DFT results

Compound & Symmetry & Case & measured & Theory & Remark & Result \\
\hline
BaAu$_2$SnTe$_4$ & I222, orthorhombic & - & - & MACE-MPA-0 (machine-learned potential) & - & bulk elastic modulus 20 GPa \\
BaMg$_2$AgAu & I4mm, tetragonal & - & - & DFT-PBEsol & - & average volume per atom 25.0 Å^3/atom \\
Pb$_5$GeTe$_6$ & C2/m, monoclinic & - & - & DFT-r2SCAN & doubtful & electron effective mass 0.15 mₑ \\
TaWGeSi$_3$ & P4mm, tetragonal & - & - & PET-MAD-S 1.6 (machine-learned potential) & - & ΔE$_f$ -0.24 eV per atom \\
ordered Ge$_{0.75}$Si$_{0.25}$ & P3m1, trigonal & - & - & PET-OMAD-S (machine-learned potential) & - & average volume per atom 22.0 Å^3/atom \\
NiPt$_4$Al$_5$ & P4/mmm, tetragonal & - & - & DFT-PBEsol & - & average volume per atom 13.8 Å^3/atom \\
Ge$_2$Bi$_2$Te$_5$ & R3m, rhombohedral & - & Ge2Bi2Te5 (P-3m1): formation enthalpy = -210 kJ/mol (powder, 298 K, EMF of concentration cells) & rVV10 & - & ΔE$_f$ -0.15 eV per atom \\
PdNiIn$_3$ & P3m1, trigonal & - & - & DFT (LDA) & - & average DOS within approximately ±0.2 eV of the Fermi level 0.302 states/eV per atom \\
BaSr$_2$ZrAl$_2$O$_9$ & P$\bar{3}$m1, trigonal & (0001) in-plane biaxial strain of +0.5% & - & DFT-PBEsol & - & lowest ω$_{opt}$(Γ) (< 0 if imaginary) 103.6 cm-1 \\
BiSeO & I4/mmm, tetragonal & - & - & DFT-PBEsol & - & unit-cell edge length a 3.976 angstrom; unit-cell parameter c 15.38 angstrom; D$_{calc}$ 8.304 g cm⁻³; average nearest-neighbor distance ⟨d$_{NN}$⟩ 2.354 angstrom \\
TmBi$_2$O$_4$Br & P4/mmm, tetragonal & - & - & HISS & doubtful: the run may have ended in a false, metastable or unconverged electronic or spin state & computed band gap 0.00 eV \\
ZrAuCd$_4$ & P6/mmm, hexagonal & - & - & SCAN+rVV10 & - & average DOS within approximately ±0.2 eV of the Fermi level 0.440 states/eV per atom \\
Sn2Ge2S3Se & Cm & - & - & DFT-PBEsol & - & average distance from the Ge site to its 6 nearest neighbors 2.778 angstrom \\
D03 Mg$_3$La & - & - & - & rSCAN & - & average DOS within approximately ±0.2 eV of the Fermi level 0.457 states/eV per atom; mean magnitude of the group velocity on the Fermi surface 6.099 10⁵ m/s \\
MnRuAl & P4/nmm & - & - & PET-OMat-S (machine-learned potential) & - & lowest ω$_{opt}$(Γ) (< 0 if imaginary) 134.7 cm-1 \\
Hf$_4$Cr & I4/m, tetragonal & - & - & DFT-r2SCAN & - & ΔE$_f$ 0.15 eV per atom \\
RhPt2Zn & Cmmm & -4.5% biaxial strain in the (001) plane, other dimensions held & - & DFT-PBEsol & - & lowest ω$_{opt}$(Γ) (< 0 if imaginary) 79.14 cm-1 \\
cubic double perovskite Sr$_2$AlNbO$_6$ & - & uniaxial strain ε = +0.8% along [110] & - & mTASK & - & computed band gap 4.09 eV \\
KInO$_2$ & R3m, rhombohedral & - & - & RS-DDH & - & computed band gap 4.50 eV \\
chalcopyrite CuInSe$_2$ & I$\bar{4}$2d, tetragonal & pressurized to 4 GPa & CuInSe2 (chalcopyrite, I-42d) at ambient pressure: band gap = 1.04 eV (300 K) & DFT-HSE06 & - & computed band gap 0.90 eV \\
WHf3O8 & P-6m2 & - & - & rSCAN & doubtful: it includes the strain energy of another functional's geometry & ΔE$_f$ -2.73 eV per atom \\
Cs2RbRhF6 & R-3 & +2.25% shear strain between [11-20] and [0001] & - & DFT-r2SCAN & without LO-TO splitting & highest phonon wavenumber at q = 0 (without LO–TO splitting) 544 cm-1 \\
ordered Ba$_{1.5}$Ca$_{0.5}$SnBi & Fmmm, orthorhombic & - & - & PET-OMat-S (machine-learned potential) & doubtful: the cell and its end members may not have kept one structure & enthalpy of mixing ΔH$_{mix}$ from the P4/mmm end members Ca$_2$SnBi and Ba$_2$SnBi 32.76 meV/atom \\
RuCu$_2$ & P$\bar{3}$m1, trigonal & - & - & DFT (LDA) & - & average DOS within approximately ±0.2 eV of the Fermi level 0.834 states/eV per atom; mean magnitude of the group velocity on the Fermi surface 4.311 10⁵ m/s \\
Ru$_3$Al$_2$Sn & P$\bar{3}$m1, trigonal & same cell size and shape as Fe$_3$Al$_2$Sn & - & DFT-PBEsol & - & average DOS within approximately ±0.2 eV of the Fermi level 0.539 states/eV per atom \\
Sr2AuSb & Fm-3m & - & - & PBEsol on HSE06 bands + spin-orbit coupling & - & 300 K electron mobility averaged over x, y and z 333.2 cm2/V·s; hole mobility at room temperature averaged over x, y and z 405.6 cm2/V·s \\
Ti$_2$MnRu & Fm$\bar{3}$m, cubic & - & - & PET-OMat-S (machine-learned potential) & without LO-TO splitting & highest phonon wavenumber at q = 0 (without LO–TO splitting) 273 cm-1 \\
TiIrCu & Cmcm, orthorhombic & - & - & DFT-r2SCAN & without LO-TO splitting & highest phonon wavenumber at q = 0 (without LO–TO splitting) 289 cm-1 \\
ordered Si$_{0.5}$Sn$_{0.25}$Ge$_{0.25}$ & Cc, monoclinic & +2% uniaxial deformation along [001], cell otherwise fixed & - & DFT-PBEsol & - & lowest ω$_{opt}$(Γ) (< 0 if imaginary) 71.08 cm-1 \\
GeC & P4$_2$/mnm, tetragonal & same cell size and shape as SiC & - & DFT-HSE06 & without LO-TO splitting & highest phonon wavenumber at q = 0 (without LO–TO splitting) 998 cm-1 \\
magnesite (MgCO$_3$) & R$\bar{3}$c, rhombohedral & pressurized to 15 GPa & - & optPBE-vdW & - & computed band gap 5.17 eV \\
TlTeS & P1, triclinic & (001) in-plane biaxial strain of +1.5% & - & DFT-r2SCAN & - & lowest ω$_{opt}$(Γ) (< 0 if imaginary) 32.15 cm-1 \\